DFT results

Task: estimate the r²SCAN result for manganese difluoride [P4/nbm, No. 125].
Answer: V/N 12 Å³/atom
Experimentally, MnF2 (P42/mnm) has a volume of 13.11 Å³/atom (diffraction).

Task: estimate the r2SCAN+D3(BJ) result for HfS6TiV [P3m1, No. 156] (at the lattice parameters of HfTiVSe6).
Answer: mean nearest-neighbour distance 2.479 Å and mean distance between the sulfur site and the 3 closest atoms 2.479 Å

Task: estimate the r²SCAN result for MnPtSn [F-43m, No. 216] (at the lattice parameters of UPtSn).
Answer: mean density of states in a window of roughly ±0.2 eV centred on EF 0.605 states/eV per atom, average band velocity magnitude at EF 6.687 10⁵ m/s, spin polarization near the Fermi level -20.95 %, shear modulus (VRH average) 21.99 GPa, Young's modulus (Voigt–Reuss–Hill average) 53.30 GPa and stiffness matrix element C11 57.50 GPa

Q: What does PET-OMat-S (machine-learned potential) give for Na2O6RuSc [P4/mmm, No. 123] (P4/mmm-type order, 67% pairs of dissimilar atoms)?
A: The V/N is 13 Å³/atom.

Task: estimate the PET-OMat-S (machine-learned potential) result for NbRhV4 [F-43m, No. 216].
Answer: minimum optical phonon frequency ω_min at the Γ point (imaginary modes negative) 127.3 cm^-1

Q: What does MGGAC give for GeN2Na2 [C2/m, No. 12]?
A: The calculated direct gap Eg,dir is 1.183 eV.

Task: estimate the r²SCAN result for ZrTiVN3 [P3m1] (-3% biaxial strain in the (11-20) plane).
Answer: calculated band gap Eg 0.0 eV

Task: estimate the DFT-LDA result for SnClI [Pnma] (-1% uniaxial strain along [010]).
Answer: calculated band gap Eg 2.3 eV